First-principles data

Within DFT (PBEsol), trigonal CsTlTiBr<sub>6</sub> [P3m1] is found to have an elastic stiffness constant C<sub>13</sub> of 2.11 GPa, an elastic stiffness constant C<sub>33</sub> of 13.07 GPa, an elastic stiffness constant C<sub>44</sub> of 1.27 GPa and an isotropic Poisson ratio (VRH) of 0.345.
Within DFT (LDA), InNaO [P4/mmm] is found to have an elastic stiffness constant C<sub>13</sub> of 25.52 GPa, an elastic stiffness constant C<sub>33</sub> of 259.9 GPa, an elastic stiffness constant C<sub>44</sub> of 40.91 GPa, an isotropic Poisson ratio (VRH) of 0.221, a longitudinal wave speed c<sub>L</sub> in a polycrystal of 4.683 km s⁻¹ and a polycrystalline shear wave velocity of 2.804 km s⁻¹.
alpha-FeSi<sub>2</sub> was studied in DFT (PBE), where its elastic stiffness constant C<sub>13</sub> equals 98.25 GPa, its elastic stiffness constant C<sub>33</sub> equals 454.6 GPa, its elastic stiffness constant C<sub>44</sub> equals 115.2 GPa, its isotropic Poisson ratio (VRH) equals 0.224, its longitudinal wave speed c<sub>L</sub> in a polycrystal equals 8.384 km s⁻¹ and its polycrystalline shear wave velocity equals 5.001 km s⁻¹.
Within DFT (PBEsol), trigonal Al<sub>6</sub>PAs<sub>2</sub>Sb<sub>3</sub> [P3m1] is found to have an elastic stiffness constant C<sub>13</sub> of 34.03 GPa, an elastic stiffness constant C<sub>33</sub> of 125.0 GPa, an elastic stiffness constant C<sub>44</sub> of 29.10 GPa, an isotropic Poisson ratio (VRH) of 0.272, a Vickers hardness H<sub>V</sub> from an empirical formula of 5.079 GPa and a longitudinal wave speed c<sub>L</sub> in a polycrystal of 5.287 km s⁻¹.
Within DFT (LDA), trigonal Ga<sub>2</sub>CS [P3m1] is found to have an elastic stiffness constant C<sub>13</sub> of 33.91 GPa, an elastic stiffness constant C<sub>33</sub> of 179.8 GPa, an elastic stiffness constant C<sub>44</sub> of 38.20 GPa, an isotropic Poisson ratio (VRH) of 0.248, a longitudinal wave speed c<sub>L</sub> in a polycrystal of 6.063 km s⁻¹ and a polycrystalline shear wave velocity of 3.511 km s⁻¹.
Within DFT (LDA), rhombohedral Al<sub>2</sub>AsSb [R3m] is found to have an elastic stiffness constant C<sub>13</sub> of 34.10 GPa, an elastic stiffness constant C<sub>33</sub> of 127.0 GPa and an elastic stiffness constant C<sub>44</sub> of 30.94 GPa.
tetragonal TiNbC<sub>2</sub> [P4/mmm] was studied in DFT (r2SCAN), where its elastic stiffness constant C<sub>13</sub> equals 119.5 GPa, its elastic stiffness constant C<sub>33</sub> equals 644.0 GPa, its elastic stiffness constant C<sub>44</sub> equals 201.2 GPa, its isotropic Poisson ratio (VRH) equals 0.198, its longitudinal wave speed c<sub>L</sub> in a polycrystal equals 9.556 km s⁻¹ and its polycrystalline shear wave velocity equals 5.862 km s⁻¹.
tetragonal Pb<sub>2</sub>ZrTiO<sub>6</sub> [P4/mmm] was studied in DFT (PBEsol), where its elastic stiffness constant C<sub>13</sub> equals 106.2 GPa, its elastic stiffness constant C<sub>33</sub> equals 316.5 GPa and its elastic stiffness constant C<sub>44</sub> equals 78.03 GPa.
In2AlP2As [P3m1] was studied in DFT (PBE), where its elastic stiffness constant C<sub>13</sub> equals 32.69 GPa, its elastic stiffness constant C<sub>33</sub> equals 122.8 GPa, its elastic stiffness constant C<sub>44</sub> equals 29.21 GPa, its isotropic Poisson ratio (VRH) equals 0.271, its Vickers hardness H<sub>V</sub> from an empirical formula equals 5.004 GPa and its longitudinal wave speed c<sub>L</sub> in a polycrystal equals 4.981 km s⁻¹.
Within PBE+D3(BJ), 1T-TiSe2 [P-3m1] is found to have an elastic stiffness constant C<sub>13</sub> of 18.10 GPa, an elastic stiffness constant C<sub>33</sub> of 63.31 GPa, an elastic stiffness constant C<sub>44</sub> of 23.12 GPa and an isotropic Poisson ratio (VRH) of 0.213. In experiments on it, the C33 is 39 GPa and the C44 is 14.3 GPa (trigonal, single crystal, inelastic neutron scattering).
Ta2Cu [P4/mmm] was studied in DFT (PBE), where its elastic stiffness constant C<sub>13</sub> equals 125.2 GPa, its elastic stiffness constant C<sub>33</sub> equals 233.5 GPa, its elastic stiffness constant C<sub>44</sub> equals 41.06 GPa, its isotropic Poisson ratio (VRH) equals 0.366, its longitudinal wave speed c<sub>L</sub> in a polycrystal equals 4.174 km s⁻¹ and its polycrystalline shear wave velocity equals 1.921 km s⁻¹.
BaAlGe [P-6m2] was studied in DFT (r2SCAN), where its elastic stiffness constant C<sub>13</sub> equals 21.31 GPa, its elastic stiffness constant C<sub>33</sub> equals 75.78 GPa, its elastic stiffness constant C<sub>44</sub> equals 36.01 GPa, its isotropic Poisson ratio (VRH) equals 0.188, its longitudinal wave speed c<sub>L</sub> in a polycrystal equals 4.613 km s⁻¹ and its polycrystalline shear wave velocity equals 2.860 km s⁻¹.
tetragonal InAuSb<sub>2</sub> [P-4m2] was studied in DFT (PBEsol), where its elastic stiffness constant C<sub>13</sub> equals 49.65 GPa, its elastic stiffness constant C<sub>33</sub> equals 56.35 GPa, its elastic stiffness constant C<sub>44</sub> equals 7.55 GPa, its isotropic Poisson ratio (VRH) equals 0.442, its longitudinal wave speed c<sub>L</sub> in a polycrystal equals 2.879 km s⁻¹ and its polycrystalline shear wave velocity equals 0.928 km s⁻¹.
rhombohedral Al<sub>2</sub>PAs [R3m] was studied in PBE+D3(BJ), where its elastic stiffness constant C<sub>13</sub> equals 40.18 GPa, its elastic stiffness constant C<sub>33</sub> equals 153.8 GPa, its elastic stiffness constant C<sub>44</sub> equals 38.01 GPa, its isotropic Poisson ratio (VRH) equals 0.266, its Vickers hardness H<sub>V</sub> from an empirical formula equals 6.534 GPa and its longitudinal wave speed c<sub>L</sub> in a polycrystal equals 6.677 km s⁻¹.
Within DFT (r2SCAN), tetragonal WNbC<sub>2</sub> [P4/mmm] (using the TaNbC<sub>2</sub> cell parameters) is found to have an elastic stiffness constant C<sub>13</sub> of 144.5 GPa, an elastic stiffness constant C<sub>33</sub> of 597.2 GPa, an elastic stiffness constant C<sub>44</sub> of 157.2 GPa, an isotropic Poisson ratio (VRH) of 0.251, a longitudinal wave speed c<sub>L</sub> in a polycrystal of 6.937 km s⁻¹ and a polycrystalline shear wave velocity of 4.001 km s⁻¹.
Within DFT (PBEsol), tetragonal In<sub>2</sub>NAs [P-4m2] is found to have an elastic stiffness constant C<sub>13</sub> of 69.67 GPa, an elastic stiffness constant C<sub>33</sub> of 104.5 GPa, an elastic stiffness constant C<sub>44</sub> of 33.88 GPa, an isotropic Poisson ratio (VRH) of 0.357, a Vickers hardness H<sub>V</sub> from an empirical formula of 3.950 GPa and a longitudinal wave speed c<sub>L</sub> in a polycrystal of 4.340 km s⁻¹.
Within rVV10, hexagonal WMo<sub>3</sub>S<sub>8</sub> [P-6m2] is found to have an elastic stiffness constant C<sub>13</sub> of 13.00 GPa, an elastic stiffness constant C<sub>33</sub> of 56.85 GPa, an elastic stiffness constant C<sub>44</sub> of 13.90 GPa and an isotropic Poisson ratio (VRH) of 0.240.
tetragonal YBi<sub>2</sub>O<sub>4</sub>Cl [P4/mmm] was studied in DFT (r2SCAN), where its elastic stiffness constant C<sub>13</sub> equals 31.64 GPa, its elastic stiffness constant C<sub>33</sub> equals 90.95 GPa, its elastic stiffness constant C<sub>44</sub> equals 23.35 GPa, its isotropic Poisson ratio (VRH) equals 0.275, its longitudinal wave speed c<sub>L</sub> in a polycrystal equals 4.197 km s⁻¹ and its polycrystalline shear wave velocity equals 2.337 km s⁻¹.
beta′-NbRu was studied in DFT (PBEsol), where its elastic stiffness constant C<sub>13</sub> equals 208.3 GPa, its elastic stiffness constant C<sub>33</sub> equals 351.7 GPa, its elastic stiffness constant C<sub>44</sub> equals 54.42 GPa, its isotropic Poisson ratio (VRH) equals 0.389, its longitudinal wave speed c<sub>L</sub> in a polycrystal equals 5.702 km s⁻¹ and its polycrystalline shear wave velocity equals 2.428 km s⁻¹.
rhombohedral SnSiC<sub>2</sub> [R3m] was studied in PBEsol+D3, where its elastic stiffness constant C<sub>13</sub> equals 62.85 GPa, its elastic stiffness constant C<sub>33</sub> equals 391.7 GPa and its elastic stiffness constant C<sub>44</sub> equals 102.5 GPa.
HfZrCN [P4/mmm] was studied in DFT (r2SCAN), where its elastic stiffness constant C<sub>13</sub> equals 109.2 GPa, its elastic stiffness constant C<sub>33</sub> equals 564.6 GPa, its elastic stiffness constant C<sub>44</sub> equals 182.7 GPa, its isotropic Poisson ratio (VRH) equals 0.196, its longitudinal wave speed c<sub>L</sub> in a polycrystal equals 7.205 km s⁻¹ and its polycrystalline shear wave velocity equals 4.429 km s⁻¹.
Within DFT (PBEsol), NbZn [P4/mmm] is found to have an elastic stiffness constant C<sub>13</sub> of 128.8 GPa, an elastic stiffness constant C<sub>33</sub> of 209.9 GPa, an elastic stiffness constant C<sub>44</sub> of 131.4 GPa, a polarization-averaged intraband plasma energy of 5.877 eV, a bare in-plane plasma frequency ω<sub>p</sub>,ab of 6.737 eV and a free-carrier plasma energy in the c direction of 3.586 eV.
Within DFT (PBE), tetragonal BaPbO<sub>2</sub> [P4/mmm] is found to have an elastic stiffness constant C<sub>13</sub> of 47.02 GPa, an elastic stiffness constant C<sub>33</sub> of 145.6 GPa and an elastic stiffness constant C<sub>44</sub> of 35.20 GPa.
Within DFT (PBEsol), tetragonal CsPbBrCl<sub>2</sub> [P4/mmm] is found to have an elastic stiffness constant C<sub>13</sub> of 6.97 GPa, an elastic stiffness constant C<sub>33</sub> of 54.54 GPa, an elastic stiffness constant C<sub>44</sub> of 4.10 GPa, an isotropic Poisson ratio (VRH) of 0.322, a longitudinal wave speed c<sub>L</sub> in a polycrystal of 2.896 km s⁻¹ and a polycrystalline shear wave velocity of 1.484 km s⁻¹.
SnGeC14 [P-42m] was studied in GFN1-xTB (tight binding), where its elastic stiffness constant C<sub>13</sub> equals 251.8 GPa, its elastic stiffness constant C<sub>33</sub> equals 614.4 GPa and its elastic stiffness constant C<sub>44</sub> equals 263.5 GPa.
Within DFT (PBEsol), tetragonal YAlN<sub>2</sub> [P4/mmm] is found to have an elastic stiffness constant C<sub>13</sub> of 101.1 GPa, an elastic stiffness constant C<sub>33</sub> of 365.0 GPa and an elastic stiffness constant C<sub>44</sub> of 147.6 GPa.
Within DFT (r2SCAN), L10 PdPt is found to have an elastic stiffness constant C<sub>13</sub> of 202.6 GPa, an elastic stiffness constant C<sub>33</sub> of 281.8 GPa, an elastic stiffness constant C<sub>44</sub> of 71.25 GPa, an isotropic Poisson ratio (VRH) of 0.384, a longitudinal wave speed c<sub>L</sub> in a polycrystal of 4.322 km s⁻¹ and a polycrystalline shear wave velocity of 1.879 km s⁻¹.
Within AM05, tetragonal Al<sub>3</sub>As<sub>2</sub>Sb [I-4m2] is found to have an elastic stiffness constant C<sub>13</sub> of 47.12 GPa, an elastic stiffness constant C<sub>33</sub> of 94.40 GPa, an elastic stiffness constant C<sub>44</sub> of 44.75 GPa, an isotropic Poisson ratio (VRH) of 0.265, a Vickers hardness H<sub>V</sub> from an empirical formula of 5.346 GPa and a longitudinal wave speed c<sub>L</sub> in a polycrystal of 5.328 km s⁻¹.
Within DFT (PBEsol), SnGeC6 [P-42m] is found to have an elastic stiffness constant C<sub>13</sub> of 123.2 GPa, an elastic stiffness constant C<sub>33</sub> of 526.4 GPa, an elastic stiffness constant C<sub>44</sub> of 194.3 GPa, an isotropic Poisson ratio (VRH) of 0.192, a Vickers hardness H<sub>V</sub> from an empirical formula of 26.61 GPa and a longitudinal wave speed c<sub>L</sub> in a polycrystal of 8.975 km s⁻¹.
Within DFT (PBEsol), ScI3O9 [P63] is found to have an elastic stiffness constant C<sub>13</sub> of 22.87 GPa, an elastic stiffness constant C<sub>33</sub> of 29.45 GPa, an elastic stiffness constant C<sub>44</sub> of 20.73 GPa, an isotropic Poisson ratio (VRH) of 0.261, a longitudinal wave speed c<sub>L</sub> in a polycrystal of 3.398 km s⁻¹ and a polycrystalline shear wave velocity of 1.932 km s⁻¹.
In4Se3S [P3m1] was studied in PBE+D3(BJ), where its elastic stiffness constant C<sub>13</sub> equals 12.55 GPa, its elastic stiffness constant C<sub>33</sub> equals 37.00 GPa, its elastic stiffness constant C<sub>44</sub> equals 8.78 GPa and its isotropic Poisson ratio (VRH) equals 0.276.
tetragonal TiMoRu<sub>2</sub> [P4/mmm] was studied in DFT (PBEsol), where its elastic stiffness constant C<sub>13</sub> equals 216.5 GPa, its elastic stiffness constant C<sub>33</sub> equals 366.1 GPa and its elastic stiffness constant C<sub>44</sub> equals 116.7 GPa.